formula & symmetry & theory & isotropic shear modulus [GPa] & isotropic Young's modulus [GPa] & isotropic Poisson's ratio & elastic constant C11 [GPa] & elastic constant C12 [GPa] & elastic constant C13 [GPa] & lab value \\
\hline
ferroelectric LiNbO3 & R3c & RPBE & 41.9 & 109 & 0.295 & 161 & 51.4 & 45.4 & shear modulus = 68 GPa, Young's modulus = 170 GPa, Poisson's ratio = 0.25, C11 = 203 GPa (single crystal, constant field), C12 = 53 GPa (trigonal, single crystal, 298 K), C13 = 75 GPa (single crystal, constant field) \\
antifluorite Mg2Sn & - & optB88-vdW & 29.6 & 71.9 & 0.212 & 75.0 & 25.0 & 25.0 & shear modulus = 34.2 GPa (single crystal, isotropic average of measured single-crystal elastic constants), C11 = 82.4 GPa (sound velocities), C12 = 20.8 GPa \\
CeVO4 & I41/amd & r2SCANh & 39.3 & 106 & 0.353 & 211 & 37.9 & 78.7 & - \\
cubic Hf3N4 & I-43d & optB86b-vdW & 143 & 361 & 0.258 & 454 & 146 & 146 & - \\
jamesonite (Pb4FeSb6S14) & - & r2SCAN & 14.2 & 36.6 & 0.290 & 44.1 & 17.8 & 27.1 & - \\
TmPO4 & I41/amd & optB88-vdW & 71.6 & 187 & 0.303 & 300 & 32.9 & 102 & Young's modulus = 162 GPa (polycrystal, 98% dense), Poisson's ratio = 0.303 (polycrystal, 98% dense) \\
hexagonal Ta4AlC3 & P6_3/mmc & B3LYP & 147 & 365 & 0.243 & 436 & 157 & 149 & shear modulus = 132 GPa, Young's modulus = 324 GPa, Poisson's ratio = 0.23 (β) \\
HgIn2Te4 & I-42m & HSE06+D3 & 17.4 & 44.5 & 0.283 & 49.1 & 32.1 & 25.0 & C11 = 43.1 GPa (defect stannite, single crystal, 77 K, ultrasonic), C12 = 25.4 GPa (defect stannite, single crystal, 77 K, ultrasonic), C13 = 21.8 GPa (defect stannite, single crystal, ultrasonic pulse superposition) \\
rutile FeF2 & P42/mnm & r2SCAN0 & 36.7 & 99.5 & 0.355 & 131 & 103 & 96.8 & C11 = 121.1 GPa (298 K), C12 = 98.7 GPa (at 1.5 K), C13 = 93.04 GPa (1.5 K) \\
C15 TaV2 & Fd-3m & r2SCAN+D3 & 34.4 & 98.1 & 0.424 & 278 & 184 & 184 & shear modulus = 47.8 GPa (10 K, resonant ultrasound spectroscopy), Poisson's ratio = 0.375 (300 K, resonant ultrasound spectroscopy); TaV2 (alloy, Im-3m): Young's modulus = 143.8 GPa (295 K, resonant ultrasound spectroscopy) \\
hcp Zr & - & HSEsol & 51.9 & 133 & 0.285 & 176 & 64.2 & 65.8 & shear modulus = 34.8 GPa, Young's modulus = 97.1 GPa (single crystal, Hill average of measured single-crystal constants), Poisson's ratio = 0.35 (298 K, grade 702, commercial purity), C11 = 143.4 GPa (hcp, single crystal, 298 K), C12 = 73 GPa (hexagonal, single crystal, 298 K), C13 = 65 GPa \\
orthorhombic BiMn2O5 & Pbam & LDA & 80.3 & 209 & 0.303 & 209 & 126 & 122 & - \\
hexagonal close-packed Os & - & LAK & 269 & 661 & 0.226 & 743 & 218 & 216 & shear modulus = 275.2 GPa (single crystal, Hill average of measured single-crystal constants), Young's modulus = 675.2 GPa (single crystal, Hill average of measured single-crystal constants), Poisson's ratio = 0.25 (hcp), C11 = 749.5 GPa (single crystal, 300 K), C12 = 229.9 GPa (single crystal, 300 K), C13 = 217.8 GPa (single crystal, 300 K) \\
sursassite Mn2Al3Si3O11(OH)3 & - & rev-vdW-DF2 & 77.4 & 195 & 0.262 & 219 & 89.2 & 82.9 & - \\
trippkeite (CuAs2O4) & - & rVV10 & 9.98 & 27.4 & 0.372 & 36.0 & 33.0 & 20.1 & - \\
NaCl-type SrSe & - & PBE+D3 & 29.3 & 72.2 & 0.232 & 108 & 13.3 & 13.3 & - \\